Calculations on Zn4S3Te (R3m) (at 2 GPa) with TASK yield a calculated E_g^dir of 1.652 eV.

Calculations on ordered CoPTe0.625Se0.375 (P1) (-3% biaxial strain in the (001) plane, other dimensions held) with HSE06 yield a calculated E_g^dir of 1.319 eV and an orientationally averaged effective hole mass (harmonic average) of 0.367 m₀.

With HSE06, we obtain for Zn5CdSe4Te2 (P31m) (+0.8% biaxial strain in the (0001) plane) a calculated E_g^dir of 1.876 eV, an elastic strain energy of 0.925 meV per atom and a ⟨σ_∥⟩ (tension positive) of 0.872 GPa.

With PBEsol, we obtain for ZnTl2F4 (I4/mmm) (+1% biaxial strain in the (001) plane) a calculated E_g^dir of 3.525 eV.

Calculations on IrBO3 (R-3c) with RS-DDH yield a calculated E_g^dir of 3.230 eV and a median ħω of optical transitions of 8.645 eV.

With mTASK, we obtain for Sc3O4Br (P4/mmm) (on the lattice of Lu3O4Br) a calculated E_g^dir of 3.647 eV.

With evGW@r2SCAN, we obtain for cubic STO (-2.4% biaxial strain in the (111) plane) a calculated E_g^dir of 4.519 eV. In the lab, unstrained SrTiO3 (perovskite, Pm-3m) shows a smallest direct gap of 3.75 eV (ellipsometry).

With TASK, we obtain for TaLaN2O (Fmmm) (-1.5% biaxial strain in the (001) plane) a calculated E_g^dir of 1.413 eV. In the lab, unstrained TaLaN2O (alloy, Imma) shows a band gap of 2.0 eV (optical measurement).

With LDA, we obtain for ordered Ga0.875Al0.125Te0.375Se0.625 (P3m1) (+0.75% biaxial strain in the (0001) plane) a calculated E_g^dir of 0.249 eV.

Calculations on Sr2CaPBi (P4/mmm) with M06-SX yield a calculated E_g^dir of 0.230 eV.

With GW (G₀W₀@HSE06), we obtain for OII-hafnia (-1% uniaxial strain along [010]) a calculated E_g^dir of 5.086 eV and a median ħω of optical transitions of 10.87 eV. In experiments on unstrained HfO2 (phase not stated), the smallest direct gap is 5.9 eV.

Calculations on Zn5MgS4Se2 (P3m1) (at 2 GPa) with HSE06 yield a calculated E_g^dir of 2.823 eV and an orientationally averaged effective hole mass (harmonic average) of 0.458 m₀.

Calculations on SnPb7S6Se2 (P2/m) (+3% biaxial strain in the (100) plane, other dimensions held) with r2SCAN yield a calculated E_g^dir of 0.532 eV.

Calculations on ordered SrSe0.4S0.4Te0.2 (Immm) with M05 yield a calculated E_g^dir of 4.199 eV.

Calculations on SnSi4O9 (C2) (at 4.5 GPa) with GW (G₀W₀@r2SCAN) yield a calculated E_g^dir of 5.420 eV.

Calculations on α-germanium monoselenide (Pnma) (-0.75% uniaxial strain along [010]) with r2SCAN yield a calculated E_g^dir of 0.972 eV. As measured, unstrained GeSe (Pnma) has a smallest direct gap of 1.15 eV (single crystal, room-temperature absorption).

With HSE06, we obtain for NaO2Cl (C2/c) a calculated E_g^dir of 4.348 eV.

Calculations on ordered Ga0.75Al0.25P0.25As0.75 (P3m1) (-1% biaxial strain in the (10-10) plane) with HSE06 yield a calculated E_g^dir of 1.635 eV.

With rev-vdW-DF2, we obtain for tin monophosphide (SnP) (Cmc21) a calculated E_g^dir of 0.535 eV.

Calculations on HfZnCu2S4 (Pmn21) with LAK yield a calculated E_g^dir of 1.841 eV.

With SCAN0, we obtain for MgPbSe2 (Pmc21) (on the lattice of PbCdSe2) a calculated E_g^dir of 3.487 eV and a median ħω of optical transitions of 6.042 eV.

Calculations on ordered GaTe0.25S0.75 (Pm) with LDA yield a calculated E_g^dir of 0.965 eV.

With DD-RSH-CAM, we obtain for lead orthogermanate (Pb2GeO4) (I4/mmm) (on the lattice of Ca2GeO4) a calculated E_g^dir of 3.448 eV and a median ħω of optical transitions of 7.822 eV.

With HSE06, we obtain for CdNiF6 (R-3) (+2% uniaxial strain along [0001], other dimensions held) a calculated E_g^dir of 3.828 eV and an orientationally averaged effective hole mass (harmonic average) of 3.480 m₀.